DFT results

| compound | space group | system | theory | remark | result | experiment |
|---|---|---|---|---|---|---|
| Cd5S4Se | R3m | - | DFT-PBE | - | electron effective mass 0.10 mₑ | - |
| KZnAs | P63/mmc | - | SevenNet-l3i5 (machine-learned potential) | - | formation energy -0.49 eV atom⁻¹ | - |
| MnTe | P63/mmc | - | DFT-PBEsol | - | lattice parameter a 3.978 angstrom; unit cell dimension c 12.91 angstrom; theoretical density 6.851 g cm⁻³; average nearest-neighbor distance ⟨dNN⟩ 2.791 angstrom; minimum first-shell distance around Te 2.775 angstrom; longest Te–X distance (X = first-shell neighbor) 2.840 angstrom | MnTe (hexagonal, P63/mmc): density 6 g/cm³ (298 K) |
| rock salt TiC | Fm-3m | +3% biaxial strain in the (111) plane, other dimensions held | DFT-PBEsol | - | average nearest-neighbor distance ⟨dNN⟩ 2.190 angstrom; minimum first-shell distance around Ti 2.190 angstrom; longest Ti–X distance (X = first-shell neighbor) 2.190 angstrom | - |
| CrW2CN2 | Amm2 | - | DFT-PBEsol | - | density of states N(E) averaged over approximately EF ± 0.2 eV 0.468 states/eV per atom | - |
| GeSb2Se2Te2 | Imm2 | at 1 GPa | DFT-PBEsol | - | V/N 28.0 A^3/atom | - |
| SnSSe | - | sheet, -0.75% uniaxial strain in its plane, at right angles to a shortest lattice vector | DFT-PBE | doubtful | CBM depth below vacuum 5.46 eV | - |
| Hf3ZrO8 | P2/m | - | DFT (r2SCAN) | - | formation energy -3.85 eV atom⁻¹ | - |
| Fe2Ni | I4/mmm | -1.6% biaxial strain in the (001) plane | DFT-PBE | - | magnetic moment 1.84 μB per atom | - |
| rock salt RbH | - | - | DFT-PBEsol | - | V/N 26.0 A^3/atom | volume 27.35 Å³/atom (298 K, diffraction) |
| OsRhAl2 | Fm-3m | - | DFT-PBE | - | V/N 13.7 A^3/atom | - |
| CoNi3Ge2Si2 | Pm | +1.5% biaxial strain in the (001) plane | DFT-PBEsol | - | density of states N(E) averaged over approximately EF ± 0.2 eV 0.293 states/eV per atom; energy difference ΔE with respect to the unstrained lattice 4.851 meV atom⁻¹; average of the two in-plane principal stresses (tension taken as positive) 4.091 GPa | - |